Simulation summary

PBEsol run on ordered PbS0.2Se0.4Te0.4 (space group R-3m) finished: K_0 = 51 GPa
SevenNet-0 (machine-learned potential) run on Fe2GeTa (space group Fm-3m) finished: average volume per atom = 13.0 Å³/atom
HSE06 run on BaCu3Rh2 (space group P6/mmm) (remark: without LO-TO splitting) finished: highest optical phonon frequency at Γ = 230 cm⁻¹
BEEF-vdW run on In3N7Sc4 (space group R3m) finished: average volume per atom = 12.2 Å³/atom
r2SCAN run on BaZn5 (space group P6/mmm) finished: average volume per atom = 20.8 Å³/atom
PBEsol run on AsPtY (space group P63mc) finished: near-Fermi-level density of states (DOS, window half-width ≈ 0.2 eV) = 0.320 states/eV per atom, polycrystalline shear modulus in the Voigt-Reuss-Hill approximation = 45.84 GPa, polycrystalline Young's modulus (Hill) = 122.0 GPa, C11 = 231.4 GPa, C12 = 143.0 GPa, C13 = 76.12 GPa
PBEsol run on ordered TlCd0.5Zn0.5F3 (space group P4/mmm), under biaxial strain of +2.4% in the (001) plane, other dimensions fixed finished: theoretical smallest valence-to-conduction band gap at the same k-point = 3.667 eV
PBEsol run on NScTi (space group P-6m2) finished: ΔH_f = -1.27 eV per atom
r²SCAN+rVV10 run on NbNi2 (space group Fd-3m) finished: ΔH_f = -0.17 eV per atom
PET-OMat-S+D3(BJ) (machine-learned potential) run on rutile SnO2 (space group P42/mnm) finished: average volume per atom = 12.4 Å³/atom; vs measured: volume = 11.92 Å³/atom (diffraction)
r2SCAN run on ordered Sc0.25In0.25Al0.5N (space group P-4m2) finished: frequency of the lowest Γ-point optical mode (negative values denote imaginary frequencies) = 120.4 cm⁻¹, mean κ_lat (T = 300 K) = 63.79 W m-1 K-1, in-plane (⊥ c) lattice thermal conductivity at 300 K = 82.45 W m-1 K-1, c-axis κ_lat at 300 K = 26.47 W m-1 K-1, directionally averaged lattice thermal conductivity at 300 K without isotope scattering = 64.02 W m-1 K-1
r2SCAN run on ordered Ga0.75Al0.25P0.25As0.75 (space group Pmm2), (001) plane strained biaxially by -3% finished: unit cell dimension a = 3.855 angstrom, b-axis lattice constant = 3.855 angstrom, cell parameter along the c axis = 11.51 angstrom, volumetric mass density = 4.774 g/cm³, mean distance to the closest neighbouring atom = 2.398 angstrom, shortest Ga nearest-neighbour distance = 2.365 angstrom
r2SCAN run on Al5Rh4Ti (space group P4/mmm) finished: average volume per atom = 13.8 Å³/atom
WC run on LaCo2Si2 (space group I4/mmm), on the lattice of LaOs2Si2 finished: magnetic moment = 0.22 μ_B/atom
BEEF-vdW run on A-lanthanum oxide finished: ΔH_f = -3.52 eV per atom; vs measured: formation enthalpy = -1793.7 kJ/mol (A-type hexagonal)
PBEsol run on BaO3Zn2 (space group Immm) finished: ΔH_f = -1.87 eV per atom
HSE06 run on Al4Fe5Si (space group P4/mmm), (110) plane strained biaxially by +1.5% (remark: doubtful: the cell isn't fully relaxed) finished: magnetic moment = 0.78 μ_B/atom
rSCAN run on SiTiZn2 (space group P4/mmm), (001) plane strained biaxially by +2% finished: near-Fermi-level density of states (DOS, window half-width ≈ 0.2 eV) = 0.286 states/eV per atom, Fermi velocity averaged over the Fermi surface = 6.536 10⁵ m/s, E_strain = 8.628 meV atom⁻¹, mean in-plane stress σ_∥ (positive = tensile) = 5.121 GPa
r2SCAN run on AgPb2Br5 (space group C2/c), at 2 GPa finished: theoretical smallest valence-to-conduction band gap at the same k-point = 2.325 eV
PBEsol run on Pd3S2Sn2 (space group R-3m) (remark: without LO-TO splitting) finished: highest optical phonon frequency at Γ = 342 cm⁻¹
GAM run on lithium aluminum disulfide (space group P-4m2) finished: C33 = 67.74 GPa, C44 = 25.08 GPa, ν_H = 0.281, polycrystalline longitudinal sound velocity = 6.353 km s⁻¹, polycrystalline transverse sound velocity = 3.509 km s⁻¹, Debye temperature derived from elastic moduli = 429.7 K
LDA run on CuLuO2 (space group P63/mmc) (remark: without LO-TO splitting) finished: highest optical phonon frequency at Γ = 770 cm⁻¹
PET-OMat-S (machine-learned potential) run on Hg2Mn3S2Te3 (space group R3m) (remark: not the ground state) finished: C44 = 10.04 GPa, ν_H = 0.367, polycrystalline longitudinal sound velocity = 3.078 km s⁻¹, polycrystalline transverse sound velocity = 1.410 km s⁻¹, Debye temperature derived from elastic moduli = 153.0 K
PBE0 run on AgSrAs (space group P4/nmm) finished: theoretical energy gap = 0.87 eV
MACE-MPA-0+D3(BJ) (machine-learned potential) run on BrF3 (space group Cmc21) (remark: doubtful: it relaxed to a cell whose proportions differ from the given one's by over 8%; without LO-TO splitting) finished: highest optical phonon frequency at Γ = 593 cm⁻¹
SOGGA run on Ag2ScSn (space group P4/mmm) finished: near-Fermi-level density of states (DOS, window half-width ≈ 0.2 eV) = 0.584 states/eV per atom, Fermi velocity averaged over the Fermi surface = 5.186 10⁵ m/s, polycrystalline shear modulus in the Voigt-Reuss-Hill approximation = 38.62 GPa, polycrystalline Young's modulus (Hill) = 102.3 GPa, C11 = 134.7 GPa, C12 = 85.93 GPa
rSCAN run on PtS (space group R3m) (remark: doubtful: it includes the strain energy of another functional's geometry) finished: ΔH_f = -0.15 eV per atom; vs measured: PtS (cooperite, P42/mmc): formation enthalpy = -81.6 kJ/mol, or -0.423 eV/atom
MS-B86bl run on CaSbSn2 (space group P4/mmm), (001) plane strained biaxially by -1.5% (remark: doubtful) finished: Fermi velocity averaged over the Fermi surface = 7.481 10⁵ m/s, E_strain = 3.008 meV atom⁻¹
PBEsol run on zinc telluride (space group F-43m), (001) plane strained biaxially by -1.5% finished: E_strain = 2.705 meV atom⁻¹, mean in-plane stress σ_∥ (positive = tensile) = -1.053 GPa
r2SCAN run on PtPd (space group I41/amd) finished: product of resistivity and electron mean free path in the ab plane = 4.711 10⁻¹⁶ Ω m², ρλ along the c-axis = 5.681 10⁻¹⁶ Ω m²
WC run on CdSSe2Zn2 (space group Cm) (remark: doubtful: it includes the strain energy of another functional's geometry) finished: ΔH_f = -0.68 eV per atom
PBEsol run on defect stannite cadmium indium telluride finished: theoretical energy gap = 0.54 eV; vs measured: CdIn2Te4 (I-4): band gap = 1.26 eV